Simulation summary

crystal & space group & system & method & result & experiment \\
\hline
NaMg14V & P-6m2 & -0.8% biaxial strain in the (0001) plane & DFT (PBEsol) & a-axis length 6.287 Å; lattice constant c 10.29 Å; calculated density 1.953 g/cc; mean nearest-neighbor separation 3.073 Å; minimum first-shell coordination distance d_min of Mg 3.037 Å; longest Mg–X distance (X = first-shell neighbor) 3.248 Å & - \\
RuCoPtSi6 & P3m1 & - & DFT (PBEsol) & a-axis length 3.867 Å; lattice constant c 9.977 Å; calculated density 6.730 g/cc; mean nearest-neighbor separation 2.345 Å & - \\
orthorhombic gadolinium silver zirconium oxide GdAgZrO4 & #57 & - & PBE+U & a-axis length 13.39 Å; b lattice parameter 5.760 Å; lattice constant c 5.642 Å & - \\
orthorhombic scandium cobalt silicide ScCoSi & #62 & - & DFT (PBE) & a-axis length 6.445 Å; b lattice parameter 3.989 Å; lattice constant c 6.835 Å; calculated density 4.988 g/cc; mean nearest-neighbor separation 2.459 Å & a = 6.401 Å (powder, Guinier X-ray diffraction, on the paper's own axes) \\